DFT results

* antifluorite Li2S (Fm-3m), (110) surface, 8.1 Å film: BLYP ionization potential 5.16 eV
* tetragonal Al3Sn (I4/mmm, No. 139), V_Al⁰ center (site 1 of 2), supercell of 32 atoms, under aluminum-rich conditions: LAK (remark: doubtful: it includes the strain energy of another functional's geometry) E_f -0.39 eV
* HfGeO4 (P21/m): DFT-LDA ρ_calc 7.979 g/cm3, nearest-neighbor distance averaged over all atoms 1.857 angstrom, lattice parameter a 5.702 angstrom, lattice parameter b 3.579 angstrom, lattice parameter c 6.945 angstrom, lattice angle β of the conventional cell 112.3 °
* rhombohedral NaScNCl (R3m, No. 160): PET-MAD-S 1.6 (machine-learned potential) Voigt–Reuss–Hill shear modulus 48.29 GPa, E_VRH 117.2 GPa, Poisson's ratio (Voigt–Reuss–Hill average) 0.213, polycrystalline P-wave velocity 6.583 km/s, polycrystalline transverse sound velocity 3.973 km/s, Debye temperature from elastic constants 519.7 K
* orthorhombic SiGe(010) slab (Amm2, No. 38), H-terminated 5.9 Å slab: r2SCAN meta-GGA ionization potential 4.84 eV
* monoclinic Ge3Sb2Se2STe3 (Cm, No. 8): r2SCAN meta-GGA volume per atom 28.9 A^3/atom
* trigonal Li2SnN2 (P-3m1, No. 164), V_Li⁰ center, 45-atom supercell: r2SCAN meta-GGA calculated widest gap in the density of states around E_F 2.573 eV, calculated electronic gap between occupied and empty levels 0.000 eV
* CdI2-type HfSe2, atomically thin sheet, 1L nanosheet: DFT-LDA average electron effective mass 0.31 mₑ
* orthorhombic MoGeSi(001) slab (Cmcm, No. 63), thickness t = 7.0 Å: DFT (PBE) surface energy per unit area 1.83 J m-2
* rhombohedral InAlN2(11-20) slab (R-3m, No. 166), thickness t = 6.2 Å: HSEsol CBM depth below vacuum 4.66 eV
* TiGeSi (C2/c), (001) surface, 4.3 Å film: DFT (PBEsol) work function φ 3.96 eV
* AlH3 (Pnnm), (010) surface, 11.0 Å film: DFT-LDA ionization potential 6.20 eV
* monoclinic Mn2Fe2Co(100) slab (C2/m, No. 12), thickness t = 17.2 Å: MEAM (force field) surface energy per unit area 1.62 J m-2
* monoclinic Bi2InSbTe6 (Cm, No. 8), atomically thin sheet, 2L: PBE+D3(BJ) (remark: doubtful) CBM depth below vacuum 4.78 eV
* trigonal WMoN2(11-20) slab (P3m1, No. 156), thickness t = 7.3 Å: r2SCAN meta-GGA electronic density of states near the Fermi level (within about 0.2 eV) 0.429 states/eV per atom
* alpha-quartz SiO2 (P3221), Al substituting for Si, 1 in 9: r2SCAN meta-GGA lattice parameter a 5.034 angstrom, lattice parameter c 5.453 angstrom, average of the 4 shortest interatomic distances from the doping site 1.732 angstrom, relative change in volume per atom 3.634 %
* monoclinic In2GaAlAs4(010) slab (Cm, No. 8), thickness t = 6.3 Å: MS2 (remark: doubtful: it includes the strain energy of another functional's geometry) surface energy per unit area 0.69 J m-2
* orthorhombic CrO3 (Ama2, No. 40), with -1.2% equibiaxial strain applied parallel to (001): HSE06 hybrid DFT calculated widest gap in the density of states around E_F 3.242 eV, calculated electronic gap between occupied and empty levels 3.242 eV; vs experimental value: unstrained CrO3 (Ama2): optical gap 2.0 eV
* CdF2, (111) slab, approx. thickness 10 Å, Cl instead of the outermost F: HSE06@PBE calculated band gap E_g 4.14 eV
* hexagonal TiIn(11-20) slab (P-6m2, No. 187), thickness t = 4.6 Å: DFT (PBEsol) (remark: doubtful: it includes the strain energy of another functional's geometry) surface energy per unit area 1.14 J m-2
* PbSe, (110) slab, approx. thickness 9 Å, Sn instead of the outermost Pb: HSE06@PBE ionization potential 5.19 eV
* hexagonal Sr3AlN3(0001) slab (P63/m, No. 176), thickness t = 10.7 Å: DFT (PBEsol) nearest-neighbor distance averaged over all atoms 2.149 angstrom, distance between the top and bottom atomic planes of the slab 8.148 angstrom, minimum atomic pair distance r_min 1.854 angstrom
* trigonal WSSe (P-3m1, No. 164), atomically thin sheet, 3L: HSE06@PBE (remark: doubtful) ionization potential 5.38 eV
* trigonal Se (P3121, No. 152): HSE06@PBE calculated widest gap in the density of states around E_F 1.020 eV, calculated electronic gap between occupied and empty levels 1.020 eV; vs experimental value: band gap 1.79 eV (hexagonal, polycrystal, 298 K, indirect, from fit to absorption edge, photovoltaic absorption edge)
* orthorhombic TiTaAl2(110) slab (Pmmm, No. 47), thickness t = 6.9 Å: DFT (PBE) electronic density of states near the Fermi level (within about 0.2 eV) 1.031 states/eV per atom
* anticotunnite Na2S(010) slab, thickness t = 8.6 Å: DFT-LDA ionization potential 4.19 eV
* BeSnP2 (I-42d), (110) surface, 7.6 Å film: SevenNet-0 (machine-learned potential) surface energy per unit area 0.72 J m-2
* hexagonal GaS: PBE+D3(BJ) volume per atom 21.6 A^3/atom; vs experimental value: volume 21.57 Å³/atom (diffraction)
* triclinic CuSnF6 (P-1, No. 2), In_Sn center, site fraction 1/4: DFT (PBEsol) lattice parameter a 5.129 angstrom, lattice parameter b 5.160 angstrom, lattice parameter c 5.472 angstrom, average of the 6 shortest interatomic distances from the doping site 2.091 angstrom, relative change in volume per atom -2.384 %
* arsenolamprite (As), atomically thin sheet, 2L: PBE+D3(BJ) CBM depth below vacuum 4.10 eV
* In4Al2P3As3 (Cm): DFT (PBE) directionally averaged hole effective mass (harmonic mean) 0.115 mₑ
* tetragonal Th2Al(101) slab (I4/mcm, No. 140), thickness t = 6.7 Å: DFT (PBEsol) electronic density of states near the Fermi level (within about 0.2 eV) 1.420 states/eV per atom